Task: estimate the DFT (r2SCAN) result for NdAgAs2 (space group Pnma, no. 62).
Answer: real part of the dielectric function at 633 nm 11 and imaginary dielectric function ε_2(633 nm) 17

Q: What does GW (G0W0 from r²SCAN) give for Ca2Hf3O8 (space group C2/m, no. 12)?
A: The theoretical min. direct gap is 6.79 eV, the quasiparticle renormalization factor Z at the VBM is 0.78, the quasi-particle pole strength at the conduction band bottom is 0.83, the theoretical E_g^SOC is 6.64 eV and the theoretical direct band gap with SOC is 6.79 eV.

Task: estimate the DFT (r2SCAN) result for lacunar spinel GaV4Se8 (space group F-43m, no. 216).
Answer: net magnetic moment μ 0.4 μB/atom
As measured, GaV4Se8 (rhombohedral distorted lacunar spinel, R3m) has a saturation moment per atom of 0.06538 μB (1.8 K, SQUID magnetometry).

Task: estimate the r²SCAN shifted to the HSE06 gap result for GdAgZnP2 (space group P3m1, no. 156).
Answer: theoretical absorption onset energy minus bandgap 0.47 eV, optical absorption edge at 10 μm⁻¹ (direct transitions only) 1.78 eV, 589 nm absorption coefficient due to k-conserving transitions 39 per μm and ideal PCE at 0.5 μm absorber thickness (direct transitions only) 18.8 %

Q: What does DFT (r2SCAN) give for Hf2Zn3Ga (space group Pmm2, no. 25)?
A: The spectral position of the reflectivity minimum is 420 nm and the reflectivity at the dip is 40 %.

Q: What does r²SCAN+U give for Sr12Co10O27 (space group P1, no. 1)?
A: The V/N is 13 Å³/atom.

Task: estimate the r²SCAN+rVV10 result for Rb3AuI2 (space group Immm, no. 71).
Answer: formation energy -1.2 eV atom⁻¹

Q: What does r²SCAN+rVV10 give for AgGeTeS (space group Cm, no. 8)?
A: The formation energy is -0.1 eV atom⁻¹.

Q: What does r²SCAN+rVV10 give for C4H12Br4PtS2 (space group P21/c, no. 14)?
A: The splitting of the top two valence bands is 0.00 eV.

Q: What does DFT (r2SCAN) give for Y4Pt5Zn (space group C2/m)?
A: The zinc electric field gradient (V_zz) is 7.66 ×10²¹ V/m², the asymmetry parameter of the electric field gradient at Zn is 0.13, the magnitude of C_Q(Zn) is 22.6 MHz and the maximum zinc nuclear quadrupole resonance (NQR) frequency is 6.76 MHz.

Q: What does DFT (r2SCAN) give for Y2RhAuAl4 (space group Amm2, no. 38)?
A: The avg. Bader charge (Y) is 1.64 e, the avg. Bader charge (Rh) is -3.60 e, the avg. Bader charge (Au) is -3.41 e and the avg. Bader charge (Al) is 0.93 e.

Task: estimate the hybrid DFT (HSE06) result for Cs2HfSe3 (space group Cmcm, no. 63).
Answer: theoretical bandgap energy 2.4 eV

Q: What does DFT (r2SCAN) give for Mg2Ni2PtZn5 (space group P4/mbm)?
A: The interband part of Im ε(ω) at a photon energy of 3 eV is 12 and the interband part of Im ε(ω) at a photon energy of 5 eV is 5.8.

Q: What does r²SCAN+rVV10 give for NaCeSeS (space group R3m, no. 160)?
A: The first-neighbor distance r(Ce–S) is 2.86 Å, the first-neighbor distance r(Ce–Se) is 2.97 Å and the first-neighbor distance r(Na–S) is 2.99 Å.

Q: What does DFT (r2SCAN) give for Sr2CuRhO6 (space group I4/m)?
A: The interband part of Im ε(ω) at a photon energy of 3 eV is 4.4 and the interband part of Im ε(ω) at a photon energy of 5 eV is 2.1.

Q: What does DFT (r2SCAN) give for ZrPd2Ag (space group Pmmn)?
A: The n(Zr 4d) per atom summed over filled states is 2.9, the normalized first moment of the occupied Zr 4d projected density of states about E_F is -2.68 eV, the n(Pd 4d) per atom summed over filled states is 9.3, the normalized first moment of the occupied Pd 4d projected density of states about E_F is -3.23 eV, the n(Ag 4d) per atom summed over filled states is 9.7 and the normalized first moment of the occupied Ag 4d projected density of states about E_F is -5.30 eV.

Q: What does r²SCAN+rVV10 give for In2Bi (space group I4/mmm)?
A: The formation energy is 0.1 eV atom⁻¹.

Task: estimate the DFT (r2SCAN) result for EuAuSn (space group Imm2, no. 44).
Answer: absolute local spin moment on Eu including SOC 6.79 Bohr magnetons

Task: estimate the DFT (r2SCAN) result for MoCrNiRu (space group Pmmm, no. 47).
Answer: shear modulus G 120 GPa, E 309 GPa, transverse contraction ratio 0.28, density ρ 9.89 g cm⁻³, bulk modulus 232 GPa and universal elastic anisotropy (A_U) 1.1

Q: What does DFT (r2SCAN) give for Na6OsO6 (space group R-3, no. 148)?
A: The single-crystal elastic constant C15 is -5.8 GPa.

Task: estimate the DFT (r2SCAN) result for Ti2Pd2Cu3 (space group C2/m, no. 12).
Answer: Ti 3d partial density of states at the Fermi level per eV per Ti atom 1.09, Pd 4d partial density of states at the Fermi level per eV per Pd atom 0.15 and Cu 3d partial density of states at the Fermi level per eV per Cu atom 0.11

Q: What does DFT (r2SCAN) give for Sr6NiAu2 (space group R-3, no. 148)?
A: The compression modulus is 17 GPa.

Task: estimate the DFT (r2SCAN) result for InTaF6 (space group R-3m).
Answer: average Bader volume per In atom 28.4 Å^3, average Bader volume per Ta atom 8.7 Å^3 and average Bader volume per F atom 16.4 Å^3

Task: estimate the DFT (r2SCAN) result for Sr12Cu5In (space group Immm, no. 71).
Answer: closest Cu–Cu contact distance 2.43 Å, first-neighbor distance r(Sr–Cu) 3.14 Å and first-neighbor distance r(Sr–In) 3.77 Å